Calculated properties

[DFT-PBEsol] BaNiOSe (space group Cmcm): density of states within about 0.2 eV of the Fermi energy = 0.756 states/eV per atom
[rSCAN] Ge2ZrTiO6 (space group No. 123): computed bandgap energy = 1.37 eV
[WC] PtTe (space group No. 131) (remark: without LO-TO splitting): top zone-centre optical mode = 225 cm^-1; vs observed: PtTe (R-3m): highest zone-centre phonon 185.1 cm⁻¹ (film, Raman)
[DFT-PBEsol] Pd2TeSe3 (space group No. 4), (010) biaxial strain, ε = -1.5%: maximum first-shell bond length around palladium = 2.683 Å, strain perpendicular to the (010) plane = 1.974 %
[DFT-PBEsol] Sr2HfSnO6 (space group No. 123), pressure: 6 GPa: computed bandgap energy = 3.15 eV
[PBE+U] RbNiGe3O8 (space group No. 5): volume = 17.0 Å^3/atom
[GW (G0W0 from PBEsol)] 1T-tin diselenide (space group No. 164): computed bandgap energy = 0.77 eV; vs observed: band gap 1.02 eV
[DFT-PBE] Si4GeC3 (space group No. 215), (110) biaxial strain, ε = -2% (remark: doubtful): energy relative to the unstrained structure = 12.25 meV per atom
[DFT-PBEsol] AsSbSTe2, sheet, in-plane strain: +1.5%, biaxial (remark: doubtful: the k-points may have missed a band edge, or a crossing of bands): electron affinity = 5.06 eV
[AM05] Na3Li2Cl5 (space group No. 12): electron effective mass m* = 0.41 m₀
[DFT-PBE] Mn6Co16Ge7 (space group No. 225): largest local magnetic moment (spin contribution) = 3.590 μ_B
[DFT-r2SCAN] awaruite (FeNi3): net magnetization = 1.31 μB per atom; vs observed: saturation moment per atom 1.183 μB (magnetic induction)
[PW91] dititanium carbide (space group No. 227), (110) biaxial strain, ε = -1.6%: density of states within about 0.4 eV of the Fermi energy = 0.544 states/eV per atom
[PBE0] TiGeO4 (space group No. 113), (001) biaxial strain, ε = -2.25%: computed direct gap Eg,dir = 3.966 eV
[DFT-PBE] rhombohedral lithium niobate (space group No. 161), +1% uniaxial deformation along [1-100]: energy relative to the unstrained structure = 0.409 meV per atom, uniaxial tensile stress (negative in compression) = 1.476 GPa
[PET-OMat-S (machine-learned potential)] Mn3Co3Ga2N2 (space group No. 47): bulk modulus B = 165 GPa